| Compound | Symmetry | System | Method | Remark | Result | measured |
|---|---|---|---|---|---|---|
| PrKO2(11-20) surface | R-3m | 3.6 Å film | HISS | doubtful: the result may have an error that comes from the set-up or the analysis | largest on-site spin moment 1.815 μ_B | - |
| In5Rh4Ir(101) surface | P4/mmm | 12.2 Å film | TM | - | WF 3.94 eV | - |
| ordered Rb0.5K0.5C | Pnma | barium on the rubidium site, 1 in 8 | DFT (PBEsol) | - | net spin magnetic moment per cell 1 μ_B; largest on-site spin moment 0.114 μ_B | - |
| chalcopyrite CdSiAs2 | I-42d | Ir substituting for Si, 1 in 8 | HSE06 hybrid DFT | - | theoretical maximum gap around the Fermi energy 0.350 eV; theoretical E_gap (HOMO-LUMO) 0.000 eV | undoped CdSiAs2 (I-42d): band gap = 1.6 eV |
| Ru7Mo(11-20) surface | P-6m2 | 5.4 Å film | DFT (PBEsol) | - | density of states N(E) averaged over approximately EF ± 0.2 eV 1.408 states/eV per atom | - |
| InGa2AlO6 | R-3 | (11-20) surface, 10.3 Å film | DFT-LDA | - | electron affinity (EA) 5.55 eV | - |
| HgZnCd4Te6 | P1 | - | evGW0@r²SCAN | - | theoretical band gap 1.33 eV | - |
| NiVZr | Amm2 | - | r2SCAN meta-GGA | - | density of states N(E) averaged over approximately EF ± 0.4 eV 1.105 states/eV per atom | - |
| inverse spinel diiron nickel tetraoxide | Imma | neutral iron monovacancy (4-fold site), 28-atom cell, from the pure elements | r2SCAN meta-GGA | - | E_f 4.86 eV | - |
| GeO2 | I-4 | N substituting for O (site 2 of 2), 1 in 24 | HSE06 hybrid DFT | - | theoretical maximum gap around the Fermi energy 3.228 eV; theoretical E_gap (HOMO-LUMO) 3.228 eV; net spin magnetic moment per cell 1 μ_B; largest on-site spin moment 0.694 μ_B | undoped GeO2 (amorphous): optical gap = 5.6 eV (absorption edge, fused glass) |
| ordered Sn0.3Ge0.7 | I-4m2 | neutral tin monovacancy (next to 4 Sn), 30-atom cell | DFT (PBEsol) | - | density of states N(E) averaged over approximately EF ± 0.4 eV 0.168 states/eV per atom | - |
| Zr5Te6 | P-3m1 | antimony on the zirconium site (site 1 of 4), 1 in 15 | DFT-LDA | doubtful: it includes the strain energy of another functional's geometry | substitution energy 3.38 eV | - |